When AuCs<sub>3</sub>Ge<sub>4</sub> (Pmmn, no. 59) is calculated with HSE06, the calculated minimum direct band gap is 1.42 eV.
When TaTiRbO<sub>5</sub> (Pnma, no. 62) is calculated with HSE06, the calculated minimum direct band gap is 4.86 eV.
We ran HSE06 on Ruddlesden-Popper barium orthostannate and found that its calculated minimum direct band gap is 4.82 eV and its calculated band-gap energy (incl. SOC) is 4.46 eV.
We ran HSE06 on thortveitite-type calcium pyroarsenate and found that its calculated minimum direct band gap is 5.69 eV.
As measured, ZrSe2 (P-3m1) has a smallest direct gap of 1.61 eV. When 1T-zirconium diselenide (P-3m1, no. 164) is calculated with HSE06, the calculated minimum direct band gap is 1.80 eV.
We ran HSE06 on MgNaSb (P4/nmm, no. 129) and found that its calculated minimum direct band gap is 1.72 eV and its calculated band-gap energy (incl. SOC) is 1.39 eV.
When LaGeSbO6 (P312) is calculated with HSE06, the calculated minimum direct band gap is 5.80 eV, the ρ is 6.00 g/cc and the energy above the convex hull of competing phases is -42 meV atom⁻¹.
When BaTa6O16 (Amm2) is calculated with HSE06, the calculated minimum direct band gap is 4.45 eV and the calculated band-gap energy (incl. SOC) is 3.72 eV.
When InCa<sub>3</sub>N<sub>3</sub> (P6<sub>3</sub>/m, no. 176) is calculated with HSE06, the calculated minimum direct band gap is 1.80 eV.
When HgCuAgSiS<sub>4</sub> (I-4, no. 82) is calculated with HSE06, the calculated minimum direct band gap is 1.50 eV.
When gamma-tristrontium tungstate is calculated with HSE06, the calculated minimum direct band gap is 4.67 eV, the calculated band-gap energy (incl. SOC) is 4.61 eV, the ρ is 6.29 g/cc and the energy above the convex hull of competing phases is -34 meV atom⁻¹.
When Mg<sub>4</sub>As<sub>2</sub>S (I-42d, no. 122) is calculated with HSE06, the calculated minimum direct band gap is 1.82 eV, the calculated band-gap energy (incl. SOC) is 1.75 eV, the ρ is 3.53 g/cc and the energy above the convex hull of competing phases is 145 meV atom⁻¹.
When Mg(OH)F (Pnma) is calculated with HSE06, the calculated minimum direct band gap is 6.93 eV.
When Mg<sub>2</sub>AsN<sub>3</sub> (Cmc2<sub>1</sub>, no. 36) is calculated with HSE06, the calculated minimum direct band gap is 4.25 eV.
We ran r2SCAN on Sc3GaO6 (Ia-3) and found that its calculated minimum direct band gap is 3.29 eV.
When thortveitite-type indium disilicate is calculated with HSE06, the calculated minimum direct band gap is 4.79 eV.
When ordered CdGeAs<sub>0.5</sub>P<sub>1.5</sub> (C2, no. 5) is calculated with HSE06, the calculated minimum direct band gap is 1.35 eV, the calculated band-gap energy (incl. SOC) is 1.33 eV, the ρ is 4.82 g/cc and the energy above the convex hull of competing phases is 4 meV atom⁻¹.
When SnIn<sub>2</sub>ZnO<sub>6</sub> (Ibca, no. 73) is calculated with HSE06, the calculated minimum direct band gap is 2.70 eV, the calculated band-gap energy (incl. SOC) is 2.70 eV, the ρ is 6.86 g/cc and the energy above the convex hull of competing phases is 30 meV atom⁻¹.
Measurements on Ga0.75Al0.25N (alloy, P63mc) find a band gap of 3.95 eV (film, 106 nm, 300 K, spectroscopic ellipsometry). We ran HSE06 on ordered Ga<sub>0.75</sub>Al<sub>0.25</sub>N (Cm, no. 8) and found that its calculated minimum direct band gap is 3.71 eV and its calculated band-gap energy (incl. SOC) is 3.70 eV.
When InMgCuTe<sub>3</sub> (P-4, no. 81) is calculated with HSE06, the calculated minimum direct band gap is 1.38 eV and the calculated band-gap energy (incl. SOC) is 1.15 eV.
In the lab, In4Te3 (Pnnm) shows a band gap of 0.46 eV. We ran HSE06 on In<sub>4</sub>Te<sub>3</sub> (tetraindium tritelluride) (Pnnm, no. 58) and found that its calculated minimum direct band gap is 0.48 eV.
When InSbSe (Pnma) is calculated with HSEsol, the calculated minimum direct band gap is 1.36 eV, the ρ is 6.07 g/cc and the energy above the convex hull of competing phases is -10 meV atom⁻¹.
Measurements on Sr2SnO4 (Cmce) find an optical gap of 4.6 eV (roughly, at an unstated temperature, by optical absorption). When Sr<sub>2</sub>SnO<sub>4</sub> (strontium orthostannate) (P4<sub>2</sub>/ncm, no. 138) is calculated with HSE06, the calculated minimum direct band gap is 4.64 eV, the calculated band-gap energy (incl. SOC) is 4.64 eV, the ρ is 5.73 g/cc and the energy above the convex hull of competing phases is -13 meV atom⁻¹.
When VIn<sub>3</sub>O<sub>6</sub> (Ia-3, no. 206) is calculated with HSE06, the calculated minimum direct band gap is 2.23 eV.
When Na2ZrTeO6 (R-3) is calculated with HSE06, the calculated minimum direct band gap is 4.73 eV and the calculated band-gap energy (incl. SOC) is 4.62 eV.
We ran HSE06 on scheelite-type praseodymium(III) arsenate (remark: 4f levels left out) and found that its calculated minimum direct band gap is 6.20 eV and its calculated band-gap energy (incl. SOC) is 6.19 eV.
When Ba3W2O9 (R-3c) is calculated with HSE06, the calculated minimum direct band gap is 5.08 eV.
When GaCdAgTe<sub>3</sub> (Cm, no. 8) is calculated with HSE06, the calculated minimum direct band gap is 0.74 eV.
When ordered MgSe<sub>0.5</sub>S<sub>0.5</sub> (P-4m2, no. 115) is calculated with r²SCAN+rVV10, the calculated minimum direct band gap is 3.44 eV.
When C<sub>6</sub>ON<sub>4</sub> (P2<sub>1</sub>/c, no. 14) is calculated with HSE06, the calculated minimum direct band gap is 5.80 eV.
When La2Bi2Ti3O12 (Pc) is calculated with HSE06, the calculated minimum direct band gap is 3.89 eV and the calculated band-gap energy (incl. SOC) is 3.76 eV.
When Y<sub>2</sub>(SO<sub>4</sub>)<sub>3</sub> (yttrium(III) sulfate) (R-3c, no. 167) is calculated with HSE06, the calculated minimum direct band gap is 7.78 eV.